Ag2Ni3Sn2 [C2/m, No. 12], uniaxially strained by -0.75% along [010] / GGA-PBE / density of states within about 0.2 eV of the Fermi level: 0.629 states/eV per atom / energy relative to the unstrained cell: 0.174 meV/atom / uniaxial stress, positive in tension: -0.494 GPa
Ba2AgAuP2 [P-6m2, No. 187] / GGA-PBEsol (remark: doubtful) / density of states within about 0.2 eV of the Fermi level: 0.073 states/eV per atom
ThGeSe [I4/mmm, No. 139], uniaxially strained by -2.4% along [100] / r²SCAN / density of states within about 0.2 eV of the Fermi level: 0.150 states/eV per atom / energy relative to the unstrained cell: 6.125 meV/atom / uniaxial stress, positive in tension: -3.354 GPa
LiBiCr4O8 [I-4m2, No. 119], uniaxially strained by +1.2% along [100] / GGA-PBEsol (remark: doubtful) / hole mass (harmonic mean over directions): 1.934 m_e
zirconium silicate (ZrSiO4) [P-4m2, No. 115] / GGA-PBE / calculated band gap: 2.3 eV; vs measured: ZrSiO4 (amorphous): band gap 6.0 eV
ZnGeN2 [R3m] / GGA-PBEsol / volume: 12 Å³ per atom; vs measured: ZnGeN2 (Pna21): volume 11.40 Å³/atom (diffraction)
α-MgCl2 [R-3m] / r²SCAN / electron effective mass: 0.38 electron masses
LuCu2Tl [Fm-3m, No. 225] / GGA-PBEsol / elastic constant C44: 57.76 GPa / Poisson's ratio (Hill average): 0.325 / longitudinal speed of sound in a polycrystal: 3.526 km/s / transverse speed of sound in a polycrystal: 1.796 km/s / elastic Debye temperature: 232.7 K